## HfZrTaS6 (P3m1), at 1 GPa
HSE06+D3(BJ) results
theoretical band gap: 0.00 eV

## Mn5Fe (Cm), -0.8% biaxial strain in the (100) plane
DFT-HSE06 results
volume: 10.1 Å³ per atom

## SrHfSb2 (R-3m)
MACE-MPA-0 (machine-learned potential) results
volume: 30.3 Å³ per atom

## LiCaLuF6 (P3), +1.6% uniaxial strain along [1-100]
DFT-PBEsol results
energy relative to the unstrained cell: 0.539 meV/atom
uniaxial stress, positive in tension: 1.364 GPa

## Sc3Nb3Rh4In6 (Amm2)
MACE-MPA-0 (machine-learned potential) results
volume: 19.0 Å³ per atom

## ordered Hf0.5Ti2.5Ge2 (P4/m)
DFT-PBEsol results
formation energy: -0.72 eV per atom

## Ta7Pd6 (R-3m)
DFT-HSE06 results
volume: 16.4 Å³ per atom

## zircon-type HfSiO4, +0.75% uniaxial strain along [110]
DFT-r2SCAN results
volume: 10.7 Å³ per atom
experiment: unstrained HfSiO4 (I41/amd): volume 10.73 Å³/atom (diffraction)